Computed values

1. TiB (space group Cmcm): PET-OMAD-S (machine-learned potential) volume 10 Å³/atom; vs observed: TiB (Pnma): volume = 10.67 Å³/atom (diffraction)
2. Ba₂SeTe (space group R3̄m): MS0 volume 40 Å³/atom
3. CuPd (space group P3m1): DFT (LDA) volume 13 Å³/atom; vs observed: CuPd (Pm-3m): volume = 13.34 Å³/atom (diffraction)
4. CaIn₂O₄ (space group P2₁/m): r²SCAN+D3(BJ) volume 14 Å³/atom
5. BaLa₃Pd (space group I4mm): DFT (r2SCAN) volume 40 Å³/atom
6. LiMg3Ge8 (space group R-3m): vdW-DF2 volume 23 Å³/atom
7. BaS (space group P6₃/mmc): PET-OMat-S (machine-learned potential) volume 33 Å³/atom; vs observed: BaS (Fm-3m): volume = 32.58 Å³/atom (diffraction)
8. In₃AlAs₄ (space group R3m): DFT (PBEsol) volume 27 Å³/atom
9. KNaTeBr₆ (space group P312): PET-OMAD-S (machine-learned potential) volume 36 Å³/atom
10. HfSnSe₂Te₂ (space group C2/m): r²SCAN+D3(BJ) volume 28 Å³/atom
11. Cs₂GaF₅ (space group P4/mmm): hybrid DFT (HSE06) volume 22 Å³/atom
12. HfSSe (space group P2₁/m): rVV10 volume 24 Å³/atom
13. MgNiPd₂ (space group P4/mmm): hybrid DFT (HSE06) volume 14 Å³/atom
14. IrAgCu₂Al₄ (space group Cmm2): r²SCAN+SOC volume 14 Å³/atom
15. Sc3Ni2Zn (space group P4/mmm), +2.4% biaxial strain in the (100) plane: DFT (r2SCAN) volume 17 Å³/atom
16. Ti₄GaSiC₂ (space group P6̄m2): DFT (PBEsol) volume 13 Å³/atom
17. HgO (space group Pm-3n): PET-OMAD-S (machine-learned potential) volume 22 Å³/atom; vs observed: HgO (Imm2): volume = 16.13 Å³/atom (diffraction)
18. h-BN (space group P63/mmc): r²SCAN+rVV10 volume 9 Å³/atom; vs observed: volume = 9.04 Å³/atom (diffraction)
19. Fe₂NiPd (space group Cmmm): PET-OMat-S (machine-learned potential) volume 13 Å³/atom
20. TiV₂Ga₃ (space group Cmmm), +1.2% [010] uniaxial strain: PET-OMAD-S (machine-learned potential) volume 14 Å³/atom
21. Sc3Se2S (space group Immm), +2% uniaxial strain along [001]: HSE12s volume 19 Å³/atom
22. YScCTe (space group P3̄m1): DFT (PBEsol) volume 20 Å³/atom
23. HfS2 (space group Fd-3m): optB88-vdW volume 23 Å³/atom
24. MgNb₂O₆ (space group Amm2): r²SCAN+D3(BJ) volume 17 Å³/atom; vs observed: MgNb2O6 (Pbcn): volume = 11.31 Å³/atom (diffraction)